Simulation summary

| Crystal | Space group | System | Method | Result | observed |
|---|---|---|---|---|---|
| Cu2ZnSiTeSe3 | Cm | - | HSE06 | theoretical minimum direct band gap 1.34 eV; theoretical E_gap with SO coupling 1.26 eV; theoretical smallest same-k valence-to-conduction gap with SOC 1.26 eV | - |
| Ba2MgSi2O7 | P-421m | - | r2SCAN | elastic shear modulus 43.7 GPa; tensile modulus 113 GPa; Poisson ratio (ν) 0.29; density 4.24 g/cm3; B 90.2 GPa; universal elastic anisotropy index 0.05 | Ba2MgSi2O7 (C2/c): bulk modulus 85 GPa (high-pressure synchrotron X-ray diffraction); Ba2MgSi2O7 (phase not stated): density 4.26 g/cm³ (Eu-doped) |
| AlInPd₂Mg₄ | P6̄m2 | - | r2SCAN | interband contribution to ε2 at 0.5 eV 40; interband contribution to ε2 at 0.75 eV 17; interband contribution to ε2 at 1 eV 10; interband contribution to ε2 at 1.25 eV 9.7; interband contribution to ε2 at 1.5 eV 15; interband contribution to ε2 at 2 eV 20 | - |
| Hf₂MgP₃ | P3̄m1 | - | r2SCAN | DOS(EF) (with SOC) 0.20 per eV per atom; cohesive energy including spin-orbit coupling 5.18 eV atom⁻¹ | - |
| AgBaSb | P6̄m2 | - | HSE06 | theoretical minimum direct band gap 0.92 eV; theoretical E_gap with SO coupling 0.35 eV; theoretical smallest same-k valence-to-conduction gap with SOC 0.75 eV | - |
| Cu₂Ir₂Ca₃Si₄ | Immm | - | r2SCAN | Vzz(Cu) 7.18 ×10²¹ V/m²; copper electric field gradient (EFG) asymmetry parameter 0.14; absolute value of eQV_zz/h at the copper nucleus 38.2 MHz; highest pure quadrupole resonance frequency of copper 19.2 MHz | - |
| VCaNaF₆ | P4₂nm | - | HSE06 | theoretical minimum direct band gap 3.71 eV | - |
| Nb3V2Rh | Cmmm | - | r2SCAN | volume per atom 15.7 A^3/atom | - |
| DyAsS | Pnma | - | r2SCAN | Vzz(As) -30.3 ×10²¹ V/m²; arsenic electric field gradient (EFG) asymmetry parameter 0.19; absolute value of eQV_zz/h at the arsenic nucleus 228 MHz; highest pure quadrupole resonance frequency of arsenic 115 MHz; Vzz(S) -2.61 ×10²¹ V/m²; sulfur electric field gradient (EFG) asymmetry parameter 0.14 | - |
| Y2Ni4AuAs3 | P-4m2 | - | r2SCAN | Vzz(Y) -2.13 ×10²¹ V/m²; yttrium electric field gradient (EFG) asymmetry parameter 0.16 | - |
| V4CrFe | P4/mmm | - | r2SCAN | C_abs/V of a small sphere in water (400–700 nm) 9.5 μm²/μm³; C_abs/V of a small sphere in water (700–1350 nm) 4.1 μm²/μm³ | - |
| SnGd₂H₂ | I4/mmm | 119Sn nuclear gamma resonance (NGR) spectrum | r2SCAN | tin isomer shift referenced to SnO₂ or CaSnO₃ 1.83 mm/s; QS(Sn) -0.61 mm/s; Vzz(Sn) 7.24 ×10²¹ V/m²; tin electric field gradient (EFG) asymmetry parameter 0.34 | - |
| C₈H₈Br₂N₂OSTe | P1̄ | - | r2SCAN+rVV10 | C 2p electron count per atom (filled states) 2.8; VBM-referenced center of mass of the occupied C 2p partial DOS -5.44 eV; H 1s electron count per atom (filled states) 0.6; VBM-referenced center of mass of the occupied H 1s partial DOS -5.92 eV; O 2p electron count per atom (filled states) 4.8; VBM-referenced center of mass of the occupied O 2p partial DOS -3.26 eV | - |
| Zn₂Pt₂Mg | C2/m | - | r2SCAN | width of the hyperbolic region 0.00 eV; average imaginary part of the interband relative permittivity (800–2500 nm) 23 | - |
| C₁₀H₂₄GaN₃ | P1̄ | - | HSE06 | theoretical minimum direct band gap 5.55 eV; theoretical E_gap with SO coupling 5.55 eV | - |
| Zr2FeAs | P21/m | - | r2SCAN | 4d-projected local density of states at the Fermi level per eV per zirconium atom 0.60; 3d-projected local density of states at the Fermi level per eV per iron atom 0.56; 4s-projected local density of states at the Fermi level per eV per arsenic atom 0.013; 4p-projected local density of states at the Fermi level per eV per arsenic atom 0.10 | - |
| GaIr₂Mg₄Si | P6̄m2 | - | r2SCAN | real part of the dielectric function at 633 nm 2.6; dielectric loss factor ε″ at 633 nm wavelength 15 | - |
| IrRh₂Mg₆ | P3̄m1 | - | r2SCAN | CIELAB lightness L* 80; redness (a*) 2; b* coordinate in CIELAB colour space 9; chroma C* 9 | - |
| Ni₂YGe₂ | I4/mmm | - | r2SCAN | interband contribution to ε2 at 0.5 eV 54; interband contribution to ε2 at 0.75 eV 31; interband contribution to ε2 at 1 eV 20; interband contribution to ε2 at 1.25 eV 12; interband contribution to ε2 at 1.5 eV 11; interband contribution to ε2 at 2 eV 9.1 | - |
| HgGa2Te3S | P1 | - | r2SCAN+rVV10 | enthalpy of formation -0.41 eV atom⁻¹ | - |
| TcGaSr₂O₆ | Fm3̄m | - | r2SCAN | theoretical E_gap 0.00 eV | - |
| La2Fe9Al | Cmmm | - | r2SCAN | net magnetic moment μ 1.74 Bohr magnetons per atom | - |
| Mn₂MgGe₄O₁₂ | C2 | - | r2SCAN+U | elastic tensor component C44 52.7 GPa; elastic tensor component C55 56.9 GPa; elastic tensor component C66 58.8 GPa; elastic tensor component C15 15.4 GPa; elastic tensor component C25 2.5 GPa; elastic tensor component C35 -4.2 GPa | - |
| CdTlRbI₄ | P2₁/m | - | r2SCAN+rVV10 | volume per atom 42.3 A^3/atom | - |
| L21 AlMnCo₂ | - | - | r2SCAN | interband contribution to ε2 at 3 eV 34; interband contribution to ε2 at 5 eV 6.0 | - |
| Au₃Ge₂ | P1̄ | - | r2SCAN | volume per atom 19.0 A^3/atom | - |
| Ba2AgZn4In3 | P-4m2 | - | r2SCAN | compression modulus 47 GPa | - |
| VO₂ | C2/m | - | r2SCAN+U | m(V) 0.80 μ_B | - |
| Ni₆ScSi₆ | P6/mmm | - | r2SCAN | real part of the dielectric function at 633 nm 4.3; dielectric loss factor ε″ at 633 nm wavelength 22 | - |
| Al₃AgSr₂Ge₄ | P4̄m2 | - | r2SCAN | 4d-projected local density of states at the Fermi level per eV per strontium atom 0.10; 4d-projected local density of states at the Fermi level per eV per silver atom 0.038; 3p-projected local density of states at the Fermi level per eV per aluminum atom 0.11; 4s-projected local density of states at the Fermi level per eV per germanium atom 0.031; 4p-projected local density of states at the Fermi level per eV per germanium atom 0.21 | - |
| Cu₂K₃Br₇ | I4/mmm | - | r2SCAN+U+rVV10 | theoretical E_gap 0.00 eV | - |
| InSrAsO | P6₃mc | - | r2SCAN | electron effective mass for density of states calculations 0.16 m_e; conduction band effective density of states Nc at room temperature 1.5e+18 cm^-3; energy separation to the next conduction band 0.41 eV; effective hole mass 0.56 m_e; mh* (DOS) 1.3 m_e; valence-band effective DOS at room temperature 3.6e+19 cm^-3 | - |